{"formula": "CaCdSi₂O₆", "sg": "C2/c", "xc": "LDA", "static dielectric constant": 9}
{"formula": "ordered CsBr₀.₅I₀.₅", "sg": "P4/mmm", "xc": "PBE", "static dielectric constant": 10}
{"formula": "berndtite (SnS₂)", "sg": "P3̄m1", "case": "at 1.5 gigapascals", "experimental value": "SnS2 (P-3m1) at ambient pressure: static permittivity = 17.8 (in the basal plane, infrared reflectivity)", "xc": "PBE+D3(BJ)", "static dielectric constant": 16}
{"formula": "ordered Hf₀.₅Zr₀.₅O₂", "sg": "Pmmn", "case": "(001) in-plane biaxial strain of -1%", "experimental value": "Hf0.5Zr0.5O2 (orthorhombic Pca2_1 (ferroelectric), Pca21): static permittivity = 32 (film, 10 nm, 300 K, capacitance-electric field measurement)", "xc": "PBEsol", "static dielectric constant": 44}
{"formula": "SnSSe", "sg": "Cc", "xc": "PBE+D3(BJ)", "remark": "doubtful", "static dielectric constant": 13}
{"formula": "rock-salt RbBr", "sg": "Fm3̄m", "experimental value": "static permittivity = 5 (at 2 MHz)", "xc": "PBEsol", "static dielectric constant": 5}
{"formula": "ordered LiCl₀.₅Br₀.₅", "sg": "P3m1", "xc": "revPBE+D3(BJ)", "static dielectric constant": 5}
{"formula": "tetragonal PbTiO3", "sg": "P4mm", "experimental value": "static permittivity = 200 (tetragonal perovskite, 298 K)", "xc": "PBE", "static dielectric constant": 33}
{"formula": "ordered In₀.₅Al₀.₅N", "sg": "R3̄m", "xc": "PBEsol", "static dielectric constant": 29}
{"formula": "ordered Mg₀.₅Zn₀.₅O", "sg": "R3m", "case": "(0001) in-plane biaxial strain of +2%", "xc": "PBE", "static dielectric constant": 8}
{"formula": "Sc₂GaN₃", "sg": "P3̄m1", "xc": "PBEsol", "static dielectric constant": 46}
{"formula": "HfZr3O8", "sg": "P-42m", "case": "-3% biaxial strain in the (110) plane", "xc": "PBEsol", "static dielectric constant": 36}